DFT-PBE run on Al [Fm-3m] finished: density of states within about 0.2 eV of the Fermi level = 0.388 states/eV per atom, mean Fermi velocity = 14.98 10⁵ m/s, Drude plasma energy (mean over directions) = 12.40 eV, resistivity times mean free path, ρλ (mean over directions) = 5.058 10⁻¹⁶ Ω m²; vs lab value: plasma energy = 14.98 eV, product of resistivity and mean free path = 7.6 10⁻¹⁶ Ω m² (single crystal, by Fuchs' model, residual resistivity against thickness)